Calculated properties

Crystal & Symmetry & System & Method & Result & measured \\
\hline
(010)-oriented orthorhombic Li₃Ni₄Cu surface & Pmna, No. 53 & - & DFT-r2SCAN & surface energy 1.3 J/m² & - \\
monoclinic Cd(C₆H₆PO₂)Cl·H₂O & C2/c, No. 15 & - & r2SCAN+rVV10 & bulk modulus 25 GPa & - \\
zinc-blende AlAs & F4̄3m, No. 216 & gap: G0W0 & r2SCAN with the gap of G0W0@r2SCAN, with independent particles & highest principal long-wave refractive index 2.77; energy of the single oscillator that stands for its dispersion 5.5 eV & - \\
hexagonal HfZrPt₆ & P6₃/mmc, No. 194 & - & DFT-r2SCAN & shear modulus 111 GPa; Young's modulus 290 GPa & - \\
TiNiSi-type MnNiSi & - & - & DFT-r2SCAN & formation energy -0.5 eV per atom & - \\
monoclinic MgTi₂O₅ & C2/c, No. 15 & - & r2SCAN+U & calculated least direct gap 3.42 eV & MgTi2O5 (alloy, Cmcm): band gap 3.4 eV \\
tetragonal Ca₄GdSe₅ & I4/mmm, No. 139 & - & DFT-r2SCAN & largest atomic moment 7.08 μB; magnetisation 0.00 T; size of the spin polarisation at Fermi level 0.00 %; lead of parallel spins over the best other order -27 meV per magnetic atom & - \\
rhombohedral Pd₃Se₂ & R32, No. 155 & - & a learned potential, harmonic, on a structure that the potential relaxed and DFT didn't & lowest optical phonon at Γ (negative if imaginary) by a learned potential 117 cm⁻¹; highest phonon at Γ without the LO shift by a learned potential 229 cm⁻¹; lowest phonon among the waves that double the cell (negative if imaginary) by a learned potential 52 cm⁻¹; most imaginary phonon (negative, or 0 if there is none) by a learned potential 0 cm⁻¹; top of the phonon spectrum by a learned potential 237 cm⁻¹; mean phonon frequency by a learned potential 150 cm⁻¹ & - \\
tetragonal Pt₂AgGa & P4/mmm, No. 123 & - & G0W0@r2SCAN & lifetime of electrons at 2 eV by G0W0 15.4 fs; inelastic mean free path of electrons at 2 eV by G0W0 16.2 nm; inelastic mean free path of electrons at 5 eV by G0W0 3.8 nm; lifetime of holes at 2 eV by G0W0 14.1 fs; inelastic mean free path of holes at 2 eV by G0W0 4.38 nm & - \\
hexagonal ThNiAg & P6̄2m, No. 189 & - & r2SCAN, with independent particles & film's extinction coefficient k at 193 nm 1.74; film's refractive index n at 193 nm 1.27 & - \\
(100)-oriented antiperovskite La₃PbC surface & - & - & DFT-r2SCAN & surface energy 0.7 J/m² & - \\
monoclinic Ga₂Al₂GeO₈ & C2/m, No. 12 & - & DFT-HSE06 & formation energy -2.4 eV per atom & - \\